rSCAN run on CdS in P63/mmc finished: calculated smallest direct gap = 0.904 eV; vs measured: CdS (P63mc): band gap = 2.5 eV (298 K)
SevenNet-0 (machine-learned potential) run on orthorhombic As2 Ge1 S1 Te3 in Imm2 (remark: doubtful: it relaxed to a cell whose proportions differ from the given one's by over 8%) finished: lowest optical phonon at the zone centre (negative if imaginary) = -105.2 cm⁻¹
GGA-PBEsol run on rhombohedral Al1 B1 N2 in R3m, +1% biaxial strain in the (0001) plane finished: calculated smallest direct gap = 3.867 eV
GGA-PBEsol run on cubic O3 Sm1 V1 in Pm-3m finished: density = 7.548 g/cm³, mean distance to the nearest neighbour = 2.057 Å, lattice constant a = 3.799 Å, mean distance from the Sm site to its 12 nearest neighbours = 2.687 Å; vs measured: a = 3.89 Å (diffraction); O3 Sm1 V1 (perovskite, Pnma): density = 7.03 g/cm³ (from unit-cell volume)
GGA-PBEsol run on rhombohedral Ag1 La1 O2 in R-3m, on the lattice of NaLaO2 finished: mean distance to the nearest neighbour = 2.469 Å, mean distance from the Ag site to its 6 nearest neighbours = 2.629 Å
GGA-PBE run on NiO in F-43m (remark: doubtful) finished: shear modulus (Hill average) = 22.15 GPa, Young's modulus (Hill average) = 63.34 GPa, elastic constant C11 = 165.6 GPa, elastic constant C12 = 142.9 GPa, elastic constant C44 = 34.59 GPa; vs measured: NiO (Fm-3m): shear modulus = 90.8 GPa (at 298 K, from the elastic constants), Young's modulus = 231.9 GPa (single crystal, 298 K)
DFT-LDA run on tetragonal As1 Mg2 Rb1 Se1 in I-4m2 finished: energy of formation = -0.74 eV/atom
AM05 run on orthorhombic ordered Sn₀.₅Ge₀.₂₅Si₀.₂₅O₂ in Cmm2, +2% biaxial strain in the (001) plane, other dimensions held finished: mean electron mass = 0.18 m_e
HSE06@PBE run on rosiaite (PbSb₂O₆) finished: calculated smallest direct gap = 3.534 eV
GGA-PBEsol run on cubic Mg2 Pb1 in Fm-3m finished: longitudinal speed of sound in a polycrystal = 3.676 km/s, transverse speed of sound in a polycrystal = 2.139 km/s, elastic Debye temperature = 237.3 K; vs measured: Debye temperature = 244 K
GGA-PBE run on monoclinic Lu1 Nb1 O8 Sc1 Ta1 in P2, +3% biaxial strain in the (010) plane finished: volume = 12.6 Å³/atom
rigid-ion Morse (force field) run on GeSi3O8 in P2/m, -3.6% uniaxial strain along [100], other dimensions held finished: energy relative to the unstrained cell = 17.43 meV/atom, uniaxial stress, positive in tension = -18.79 GPa
GGA-PBEsol run on orthorhombic Ag3 Cu3 Sn2 in Pmm2 finished: lowest optical phonon at the zone centre (negative if imaginary) = 62.62 cm⁻¹
GGA-PBE run on AgReS4 in I41/amd finished: calculated band gap = 1.30 eV
vdW-DF-C09 run on tetragonal Hf1 O6 Pb1 Sn1 Sr1 in P4/mmm finished: volume = 13.9 Å³/atom
SevenNet-0 (machine-learned potential) run on Sr2Zn3As2O2 in I4/mmm finished: volume = 18.3 Å³/atom